Formula; Symmetry; System; experimental value; Functional; Remark; Result
Hg4MgS4Se; R3m; -; -; r2SCAN+rVV10; -; energy of formation -0.50 eV per atom
SiGeS2Se2; P1; -; -; HSE; -; calculated band gap 2.95 eV
CdSbP; C2; uniaxial [100] strain of +1.5%, laterally clamped; -; DFT-LDA; without LO-TO splitting; top optical phonon 420 cm⁻¹
Ti4GeC2P; P-6m2; -; -; GGA-PBEsol; without LO-TO splitting; top optical phonon 621 cm⁻¹
Fe2AlSi; P4/mmm; -; -; DFT-LDA; -; lowest optical phonon at the zone centre (negative if imaginary) 221.2 cm⁻¹
Hf2TaNbN4; P3m1; -; -; OFR2; -; density of states within about 0.2 eV of the Fermi level 0.272 states/eV per atom
V3Ag4; P6/mmm; lattice fixed to that of V3Pd4; -; r2SCAN+SOC; -; density of states within about 0.2 eV of the Fermi level 0.786 states/eV per atom
aluminum monotelluride (AlTe); Fm-3m; -0.75% uniaxial deformation along [001]; -; HSE; -; "density of states within about 0.2 eV of the Fermi level 0.421 states/eV per atom; mean Fermi velocity 10.07 10⁵ m/s; energy relative to the unstrained cell 0.584 meV/atom; uniaxial stress, positive in tension -0.952 GPa"
strontium thioaluminate (SrAl2S4); I422; -; -; GGA-PBEsol; -; energy of formation -1.48 eV per atom
Y2RuNi3; R-3m; -; -; HSE; -; "density of states within about 0.2 eV of the Fermi level 0.632 states/eV per atom; shear modulus (Hill average) 37.25 GPa; Young's modulus (Hill average) 102.5 GPa; elastic constant C11 188.9 GPa; elastic constant C12 112.8 GPa; elastic constant C13 107.7 GPa"
HfRuIrAl; F-43m; uniaxial [111] strain of +2%, laterally clamped; -; GGA-PBEsol; -; lowest optical phonon at the zone centre (negative if imaginary) 161.8 cm⁻¹
PtTe; P63/mmc; -; PtTe (R-3m): highest zone-centre phonon 185.1 cm⁻¹ (film, Raman); optB88-vdW; without LO-TO splitting; top optical phonon 140 cm⁻¹
NaSr2SbO; P4/mmm; -; -; GGA-PBEsol; -; elastic Debye temperature 326.5 K
Ru2PtAl3; Cmmm; at 3 GPa; -; SCAN; -; volume 13.0 Å³ per atom
Ta4Nb4MnFe; Cmmm; +0.8% uniaxial deformation along [010]; -; MACE-MPA-0 (machine-learned potential); -; "energy relative to the unstrained cell 0.698 meV/atom; uniaxial stress, positive in tension 1.682 GPa"
V2RuNiSn2; I-42d; -; -; r2SCAN+rVV10; doubtful: the gap is so narrow that the bands may be inverted; mean electron mass 1.20 electron masses
Mg2CdHgSSe3; Amm2; -; -; GGA-PBEsol; -; volume 26.3 Å³ per atom
Ta4NbW; C2/m; -; -; DFT-LDA; -; density of states within about 0.2 eV of the Fermi level 1.160 states/eV per atom
Ag2TiInO4; C2/m; -; -; HISS; not the ground state; net moment 0.00 μB per atom
HfNbIn; I4mm; -; -; r2SCAN+SOC; -; volume 20.4 Å³ per atom
SrPdAs; P63/mmc; lattice fixed to that of SrPdP; -; optB88-vdW; -; lowest optical phonon at the zone centre (negative if imaginary) 54.94 cm⁻¹
ordered Ga0.75Al0.25N; P3m1; -; Ga0.75Al0.25N (alloy, P63mc): band gap 3.95 eV (film, 106 nm, 300 K, spectroscopic ellipsometry); r²SCAN; -; calculated band gap 2.77 eV
LaIrGaN; P4/nmm; lattice fixed to that of LaPtGaN; -; r²SCAN; -; "mean distance to the nearest neighbour 2.185 Å; mean distance from the Ir site to its 8 nearest neighbours 2.636 Å"
BaCaAg2As2; P-3m1; biaxially strained by +2% in the (11-20) plane; -; r²SCAN; -; strain normal to the (11-20) plane -1.138 %